Simulation summary

Compound & Space group & Case & Functional & Remark & Result & experiment \\
\hline
SrGa$_2$B$_2$O$_7$ & Cmcm, orthorhombic & neutral interstitial gallium ($\mathrm{Ga_{i}}$), 48-atom cell & DD-r²SCANH & doubtful & calculated widest gap near the Fermi level 2.982 eV & - \\
iron indium sulfide & I$\bar{4}$2m, tetragonal & - & HSE & - & calculated widest gap near the Fermi level 1.745 eV; calculated gap between filled and empty levels 1.745 eV; largest spin moment on one atom 3.501 μB & FeIn2S4 (alloy, Fd-3m): band gap = 1.38 eV (300 K, optical transmission) \\
SrSiO3 & Pm-3m & H substituting for O, 1 in 24 & MS1 & doubtful: it includes the strain energy of another functional's geometry & substitution energy 5.37 eV & - \\
NbCrNi$_{14}$ & P4/mmm, tetragonal & neutral vacancy on the nickel sublattice ($\mathrm{V_{Ni}}$) (site 2 of 5), 32-atom cell & r²SCAN & - & density of states within about 0.4 eV of the Fermi level 1.037 states/eV per atom; spin polarisation near the Fermi level -38.32 %; net spin moment of the cell 15.65 μB; largest spin moment on one atom 2.513 μB & - \\
ordered In$_{0.5}$Al$_{0.5}$Se(11$\bar{2}$0) & R3m, rhombohedral & 5.6 Å film & r²SCAN & - & calculated band gap 1.33 eV & - \\
Ba$_8$Sr$_4$O$_{11}$N & C2, monoclinic & - & HSE & - & calculated gap between filled and empty levels 2.336 eV; largest spin moment on one atom 0.837 μB & - \\
ThIrSi3 & I4mm & - & r²SCAN & - & density of states within about 0.2 eV of the Fermi level 0.354 states/eV per atom & - \\
Y$_3$CuAl$_3$Si$_2$(10$\bar{1}$0) & P$\bar{6}$2m, hexagonal & 11.9 Å film & HSE & - & work function 2.94 eV & - \\